{"compound": "Ti2CO2", "space_group": "I-4m2", "method": "DFT-PBE", "lowest zone-centre optic mode frequency (negative when imaginary) [cm⁻¹]": 146.0}
{"compound": "RuTaNbO6", "space_group": "C2/m", "method": "DFT-PBEsol", "average distance from the Ru site to its 6 nearest neighbors [Å]": 2.038}
{"compound": "Cs2KInI6", "space_group": "Fm-3m", "method": "MACE-MPA-0 (machine-learned potential)", "volume per atom [Å³ per atom]": 50.7}
{"compound": "NbMo3Te8", "space_group": "P-6m2", "method": "rev-vdW-DF2", "formation enthalpy [eV atom⁻¹]": -0.30}
{"compound": "sodium lutetium sulfide (NaLuS2)", "space_group": "R-3m", "method": "DFT (LDA)", "volume per atom [Å³ per atom]": 20.3, "measured": "volume = 21.49 Å³/atom (293 K, diffraction)"}
{"compound": "CoTiF6", "space_group": "P4/mmm", "system": "P4/mmm-ordered, unlike-pair fraction 67%", "method": "DFT-PBEsol", "largest local spin magnetic moment μ_spin [Bohr magnetons]": 2.554, "energy relative to the Fm-3m ordering [meV/atom]": 22.39}
{"compound": "PbMgS2", "space_group": "R3m", "system": "P = 6 GPa", "method": "DFT (LDA)", "CBM effective mass [m_e]": 0.46}
{"compound": "HfZr2Se6", "space_group": "I4/mmm", "method": "MACE-MPA-0 (machine-learned potential)", "volume per atom [Å³ per atom]": 23.7}
{"compound": "CsLuS2", "space_group": "P6_3/mmc", "method": "PET-OMAD-S+D3(BJ) (machine-learned potential)", "volume per atom [Å³ per atom]": 25.6}
{"compound": "ScBa2TaO6", "space_group": "Pmm2", "method": "optB88-vdW", "calculated lowest direct bandgap [eV]": 1.288, "measured": "ScBa2TaO6 (Fm-3m): band gap = 4.66 eV (powder, diffuse reflectance)"}
{"compound": "ordered Cd0.5Hg0.5Br2", "space_group": "P-4m2", "system": "ε_biax = +1.5% in the (001) plane", "method": "DFT (LDA)", "calculated lowest direct bandgap [eV]": 1.459}
{"compound": "ordered Hf0.4Zr0.6N", "space_group": "R-3m", "method": "PET-MAD-S 1.6 (machine-learned potential)", "remark": "without LO-TO splitting", "ω_max(Γ) [cm⁻¹]": 506}